Calculated properties

As measured, SiO2 (P42/mnm) at ambient pressure has a volume of 7.77 Å³/atom (300 K, diffraction). Within PET-OMat-S+D3(BJ) (machine-learned potential), stishovite (SiO2) (under 4 GPa pressure) is found to have a V/N of 7.8 A^3/atom.
When unstrained SrO (Fm-3m) is measured, the volume is 17.18 Å³/atom (diffraction). rock-salt SrO (space group Fm-3m, cubic) ((001)-plane biaxial strain: -3%) was studied in PET-OMat-S (machine-learned potential), where its V/N equals 16.9 A^3/atom.
Within GFN1-xTB (tight binding), rhombohedral ordered In0.5Ga0.5N (space group R3m, rhombohedral) (uniaxial [0001] strain of -0.5%) is found to have a V/N of 14.9 A^3/atom.
tetragonal SnSi2 (space group I41/amd, tetragonal) was studied in GFN1-xTB (tight binding) (remark: doubtful: it relaxed to a cell whose proportions differ from the given one's by over 8%), where its V/N equals 17.7 A^3/atom.
In experiments on unstrained ReO3 (Pm-3m), the volume is 13.02 Å³/atom (diffraction). Within DFT-PBE, cubic ReO3 (space group Pm-3m, cubic) ((001)-plane biaxial strain: +1.2%) is found to have a V/N of 13.8 A^3/atom.
Experiment gives Mo (Im-3m) at ambient pressure a volume of 15.58 Å³/atom (diffraction). body-centered cubic Mo (under 10 GPa pressure) was studied in vdW-DF-C09, where its V/N equals 15.0 A^3/atom.
Within DFT-PBEsol, hexagonal ordered Ta0.5Nb0.5N (space group P-6m2, hexagonal) is found to have a V/N of 10.6 A^3/atom.
In experiments on TiC (Fm-3m), the volume is 10.13 Å³/atom (diffraction). Within DFT-PBE, rock-salt TiC (space group Fm-3m) is found to have a V/N of 10.2 A^3/atom.
In experiments on RuAs2 (Pnnm), the volume is 16.61 Å³/atom (diffraction). löllingite-type RuAs2 was studied in DFT-PBE, where its V/N equals 17.2 A^3/atom.
rhombohedral ZnBeS2 (space group R3m, rhombohedral) was studied in DFT (LDA), where its V/N equals 16.2 A^3/atom.
tetragonal Al3NSb2 (space group I-4m2, tetragonal) was studied in PET-OMat-S (machine-learned potential), where its V/N equals 21.5 A^3/atom.
As measured, ScN (Fm-3m) has a volume of 10.94 Å³/atom (diffraction). rock-salt ScN (space group Fm-3m) was studied in SevenNet-l3i5 (machine-learned potential), where its V/N equals 11.5 A^3/atom.
When Ag2S (P21/c) is measured, the volume is 18.90 Å³/atom (diffraction). Within PW91, cubic Ag2S (space group Pn-3m, cubic) is found to have a V/N of 26.8 A^3/atom.
tetragonal NbTi2CN2 (space group I4mm, tetragonal) was studied in DFT-PBEsol, where its V/N equals 9.9 A^3/atom.
rhombohedral LiN3 (space group R-3m, rhombohedral) was studied in DFT-PBEsol, where its V/N equals 10.9 A^3/atom.
tetragonal ordered ScSb0.5P0.5 (space group P4/mmm, tetragonal) was studied in PET-OMAD-S (machine-learned potential), where its V/N equals 21.4 A^3/atom.
cubic ordered Ba0.75Ca0.25S (space group Pm-3m, cubic) was studied in PET-OMAD-S (machine-learned potential), where its V/N equals 29.9 A^3/atom.
Experiment gives GaP (F-43m) at ambient pressure a volume of 20.24 Å³/atom (diffraction). zinc-blende GaP (under 1 GPa pressure) was studied in MS2, where its V/N equals 20.5 A^3/atom.
In the lab, InP (F-43m) at ambient pressure shows a volume of 25.27 Å³/atom (diffraction). Within vdW-DF-cx, zinc-blende InP (space group F-43m) (at 2 GPa) is found to have a V/N of 25.4 A^3/atom.
In experiments on Sc (P63/mmc), the volume is 25.00 Å³/atom (diffraction). Within DFT-PBE, α-Sc is found to have a V/N of 24.6 A^3/atom.
tetragonal ordered Ge0.75Si0.25 (space group P-4m2, tetragonal) was studied in DFT-PBEsol, where its V/N equals 22.0 A^3/atom.
When Na2Se (Fm-3m) is measured, the volume is 26.31 Å³/atom (diffraction). antifluorite Na2Se (space group Fm-3m) was studied in DFT (LDA), where its V/N equals 24.5 A^3/atom.
Within GFN1-xTB (tight binding), tetragonal Ti2CN (space group P4/nmm, tetragonal) (superlattice with 2/2 periodicity) is found to have a V/N of 9.5 A^3/atom.
Measurements on unstrained BN (F-43m) find a volume of 5.91 Å³/atom (diffraction). BN (space group F-43m) (+1% biaxial strain in the (001) plane) was studied in RPBE, where its V/N equals 6.1 A^3/atom.